Simulation summary

According to LDA, CdCl2-type NiCl2 (R-3m) has a Ni spin moment of 1.36 μ_B. Experiment gives NiCl2 (R-3m) an ordered moment of 2.11 μB (for Ni).

At the r²SCAN level, ceria (CeO2) shows a theoretical minimum direct band gap of 2.25 eV. As measured, it has a smallest direct gap of 3.27 eV (cubic fluorite, powder, UV-vis absorption).

According to optB88-vdW, kyawthuite (BiSbO4) has an E_form of -1.5 eV/atom.

At the BEEF-vdW level, lawrencite (FeCl2) (R-3m) shows a magnetic moment per atom of 1.3 μB per atom. Measurements on FeCl2 (R-3m) find a saturation moment per atom of 1.467 μB (single crystal, in a saturating field, 4.2 K, saturation magnetisation above the metamagnetic transition).

According to r²SCAN+rVV10, NbGdBa2O6 double perovskite (I4/m) has an a-axis length of 5.970 Å and a c lattice constant of 8.540 Å. Experimentally, it has a = 5.996, c = 8.515 Å (powder, 295 K, combined synchrotron X-ray and neutron Rietveld refinement).

At the PBE+D3 level, cubic AlZr3 (Pm-3m) shows an E_form of -0.3 eV/atom.

At the r²SCAN level, sphalerite (ZnS) (at the r2SCAN+D4 geometry) shows an electronic contribution to the dielectric constant of 5.43. In experiments on it, the electronic permittivity is 5.07 (zincblende).

According to r²SCAN0, monoclinic SnGeS3 (P21/c) has a theoretical minimum direct band gap of 3.41 eV. Experiment gives it a band gap of 2.23 eV.

According to LAK, Ir3Ge7-type Mo3Sb7 has a Mo spin moment of 0.50 μ_B.

According to r²SCAN+rVV10, corrected for spin-orbit coupling, scheelite-type NaIO4 (I41/a) has a theoretical minimum direct band gap of 2.63 eV.

According to GGA-PBE, orthorhombic Nb3KO8 (Cmcm) has an E_form of -2.6 eV/atom.

At the RPBE level, B3 BeTe shows a bulk modulus K of 52 GPa. Experimentally, it has a bulk modulus of 66.8 GPa.

At the r²SCAN level, antifluorite Li2S shows an a-axis length of 5.691 Å. Experiment gives it a = 5.7 Å (fluorite).

At the OFR2 level, trigonal SrGe2 shows an E_form of -0.5 eV/atom.

At the LAK level, PbO-type FeTe shows an E_form of -0.1 eV/atom.

At the rev-vdW-DF2 level, hexagonal Mo5Ge3 (P63/mcm) shows a Mo spin moment of 0.00 μ_B.